First-principles data

Au7Pt [Fm-3m] by PET-OMAD-S (machine-learned potential) → bulk modulus 176 GPa
Cd2HgZn3Te6 [P3m1] by HSE06 (remark: doubtful: it includes the strain energy of another functional's geometry) → enthalpy of formation -0.5 eV/atom
NiAu2Zn [P4/mmm] by PBEsol → N(E) within ~0.2 eV of EF 0.281 states/eV per atom, ⟨vF⟩ 5.082 10⁵ m/s, G_VRH 52.69 GPa, aggregate Young's modulus Y (VRH) 143.4 GPa, C11 232.4 GPa, C12 135.7 GPa
VGe2W3 [P4/mmm] by vdW-DF3-opt2 → N(E) within ~0.2 eV of EF 0.624 states/eV per atom
Mg2Y2Au2AgZn [P-4m2], on the lattice of Mg2Sc2Au2AgZn by HSEsol → N(E) within ~0.2 eV of EF 0.444 states/eV per atom
BaCuGe3 [I4mm] by MACE-MPA-0 (machine-learned potential) → G_VRH 23.62 GPa, aggregate Young's modulus Y (VRH) 62.09 GPa, C11 83.59 GPa, C12 46.95 GPa, C13 38.70 GPa, C33 85.45 GPa
L12 Pt3Pb [Pm-3m] by r2SCAN → volume 17 A^3/atom [observed: volume 16.71 Å³/atom (diffraction)]
Mn2Fe2PdNi [P2/m] by PBEsol (remark: doubtful) → N(E) within ~0.2 eV of EF 1.184 states/eV per atom, spin polarisation of the electronic states near the Fermi level 2.12 %, G_VRH 120.2 GPa, aggregate Young's modulus Y (VRH) 288.9 GPa, largest local magnetic moment (spin contribution) 1.357 μB, Poisson's ratio (Hill) 0.202
CoB [Pnma], +3% biaxial strain in the (010) plane by PBEsol → N(E) within ~0.2 eV of EF 0.315 states/eV per atom, total energy per atom referenced to zero strain 20.28 meV atom⁻¹, mean in-plane stress σ∥ (positive = tensile) 13.54 GPa
SrCaMgS3 [C2/c] by HSE06 → computed Eg^dir 4.122 eV
K2N2F [C2/m] by PET-MAD-S 1.6 (machine-learned potential) → volume 18 A^3/atom
PdAgO2 [Pmmm], +2% biaxial strain in the (001) plane by BEEF-vdW (remark: without LO-TO splitting) → ω_max(Γ) 501 cm-1
ordered In0.75Ga0.25Sb [R3m] by PBEsol → enthalpy of formation -0.1 eV/atom
β-cristobalite-type germanium dioxide [I-42d], +2% biaxial strain in the (001) plane by PBEsol (remark: without LO-TO splitting) → ω_max(Γ) 910 cm-1 [observed: unstrained GeO2 (rutile-type, P42/mnm): highest zone-centre phonon 873 cm⁻¹ (300 K, micro-Raman spectroscopy)]
ordered Cd0.5Mg0.5Se0.25Te0.75 [Pmm2] by r2SCAN → volume 33 A^3/atom
ordered InP0.25Sb0.75 [P3m1], on the lattice of In4AsSb3 by SevenNet-0 (machine-learned potential) (remark: without LO-TO splitting) → ω_max(Γ) 279 cm-1
NaLi2InP2 [P-3m1] by PBEsol (remark: without LO-TO splitting) → ω_max(Γ) 458 cm-1
CaZr2Pd2 [I4/mmm] by PBEsol → resistivity ρ at 300 K 26 μΩ-cm
SrCaNI [P-3m1] by WC (remark: doubtful) → electron effective mass 0.25 m_0
chalcopyrite zinc germanium phosphide [I-42d], +1.12% shear strain between [100] and [001] by PBEsol (remark: without LO-TO splitting) → ω_max(Γ) 387 cm-1 [observed: unstrained ZnGeP2 (I-42d): highest zone-centre phonon 399 cm⁻¹ (optical phonon spectroscopy)]
Ba2HFI2 [P-4m2] by optB88-vdW → enthalpy of formation -2.6 eV/atom
K2NiF4-type dicalcium silicate, +1.5% shear strain between [001] and [100] by TASK → computed Eg^dir 6.773 eV
spinel MgAl2Se4 by PBEsol → total (electronic + ionic) dielectric constant 12
Li2BiSbTe4 [P2/m] by LDA (remark: doubtful) → average ε∞ 18.08, zero-frequency electronic refractive index (directional average) 4.252
ordered Hf0.5Zr0.5Cu [P4mm] by LAK → enthalpy of formation -0.1 eV/atom
BaMgAsF [P4/nmm] by r2SCAN → lowest optical phonon frequency at Γ (imaginary shown as negative) 65.69 cm-1, average ε∞ 5.483, zero-frequency electronic refractive index (directional average) 2.342
GeIn2Te4 [R3m] by rVV10 → N(E) within ~0.2 eV of EF 0.255 states/eV per atom
Mg6ZrTe8 [Fm-3m] by GW (G₀W₀@HSE06) → computed energy band gap 1.2 eV
LiO8 [Cm], at 6 GPa by HSE06 → volume 9 A^3/atom
ScSb3Se3Te3 [Pm] by r²SCAN+rVV10 → ρ 5.791 g/cm³, average nearest-neighbor distance 2.797 Å, unit-cell parameter a 7.195 Å, length of lattice vector b 4.095 Å, c-axis lattice parameter 10.29 Å, β (conventional cell) 103.1 deg
Sn2Si2CGe3 [Amm2] by PBEsol → N(E) within ~0.2 eV of EF 0.171 states/eV per atom, G_VRH 35.83 GPa, aggregate Young's modulus Y (VRH) 92.55 GPa, Poisson's ratio (Hill) 0.291, estimated Vickers hardness (empirical correlation) 5.411 GPa, longitudinal sound speed in the polycrystalline material 4.884 km s⁻¹
KLa2TaS4O2 [P-1] by r²SCAN+D3(BJ)-ATM (remark: doubtful: it includes the strain energy of another functional's geometry) → enthalpy of formation -2.5 eV/atom